First-principles data

With r2SCAN-L, we obtain for Mg3Sc2Os [P4/mmm] a cell volume per atom of 20.7 Å³ per atom. Calculations on dehydroxylated pyrophyllite (Al2O11Si4) (uniaxial strain ε = +1.5% along [010]) with HSE06+D3(BJ) yield a cell volume per atom of 12.8 Å³ per atom. In experiments on unstrained Al2O11Si4 (P-1), the volume is 13.02 Å³/atom (diffraction). With Stillinger-Weber (force field), we obtain for CdZn3Se2Te2 [R3m] a cell volume per atom of 26.7 Å³ per atom. With r2SCAN+D3(BJ), we obtain for triclinic Br4GaHg [P-1] (P = 6 GPa) a cell volume per atom of 25.2 Å³ per atom.